Simulation summary

Crystal, Space group, Case, Functional, Result, lab value
Cd2Zn3SSe4, "R3m, rhombohedral", "-4.5% biaxial strain parallel to (11-20), zero out-of-plane strain", PBEsol, "energy relative to the unstrained cell 46.81 meV/atom; mean in-plane stress, positive in tension -7.574 GPa", -
NiO, "R-3m, rhombohedral", "[11-20] axis strained by -2.25%, remaining dimensions unchanged", r²SCAN, computed band gap 2.3 eV, "unstrained NiO (R-3m): band gap 4.0 eV (powder, O K-edge x-ray emission and absorption)"